crystal & symmetry & case & theory & remark & electron affinity [eV] & experiment \\
\hline
Al4P2AsSb(11-20) surface & R3m & 8.0 Å film & HSEsol & - & 4.18 & - \\
Al3PAs2(100) surface & I-4m2 & 4.0 Å film & r2SCAN & - & 3.60 & - \\
boron antimonide (BSb) & - & (110) film, about 8 Å thick, with P for the outermost Sb & HSE06 & - & 4.47 & - \\
ordered PbS0.5Se0.5(110) surface & P4/mmm & 12.0 Å film & HSE06@PBE & - & 3.27 & - \\
Ta2O5 & Pmmn & (010) surface, 13.1 Å film & r2SCAN & - & 4.36 & Ta2O5 (phase not stated): electron affinity = 3.2 eV \\
SnTeSe & - & sheet & PBE & doubtful & 5.34 & - \\
CdHgZn2S4 & Cm & (010) surface, 9.9 Å film & PBE+D3 & - & 4.18 & - \\
InB3P2Sb2(11-20) surface & R3m & 9.3 Å film & PBE & - & 4.35 & - \\
wurtzite aluminum arsenide(11-20) surface & - & 6.0 Å film & HSE06@PBE & - & 4.23 & AlAs (F-43m): electron affinity = 3.5 eV (approximate value) \\
Ga2AlNAs2(010) surface & Imm2 & 3.8 Å film & HSE06 & - & 3.45 & - \\
SnSSe & P-3m1 & sheet, 2 layers & LDA & - & 5.35 & - \\
PbBr2 & P63mc & sheet, 1 layer & HSE06@PBE & - & 3.95 & - \\
chalcopyrite silver indium diselenide(110) surface & I-42d & 8.6 Å film & rev-vdW-DF2 & - & 4.77 & - \\
In2AlPAs2(010) surface & Imm2 & 6.2 Å film & HSE06@PBE & - & 4.24 & - \\
barium cuprate (BaCuO2) & Cmcm & (001) face, 8.0 Å film & r2SCAN & - & 2.91 & - \\
Cu2SnS3 & Cc & (010) surface, 11.4 Å film & PBEsol & - & 4.85 & - \\
wurtzite gallium(III) nitride(10-10) surface & P63mc & 5.5 Å film & r2SCAN & - & 3.66 & electron affinity = 4.06 eV ((10-10) face, scanning tunnelling spectroscopy in vacuum) \\
sodium bismuth sulfide (NaBiS2) & Fdd2 & (100) face, 8.1 Å film & HSE03 & - & 2.95 & - \\
silver tantalate (AgTaO3) & R-3c & (11-20) face, 8.2 Å film & PBE0@PBE & - & 3.06 & - \\
In2TeSe & R3m & sheet, 1 layer & PBE+D3(BJ) & doubtful & 4.46 & - \\
Zn3O2S(100) surface & Imm2 & 6.9 Å film & PBE+D3(BJ) & - & 4.19 & - \\
hafnium orthosilicate (HfSiO4) & Cmmm & (010) face, 13.1 Å film & HSE06@PBE & - & 4.90 & - \\
In4AlP3As2(010) surface & Cm & 6.2 Å film & PBEsol & - & 4.73 & - \\
alpha-sodium cobalt oxide(11-20) surface & - & 8.7 Å film & PBE+U & - & 2.66 & - \\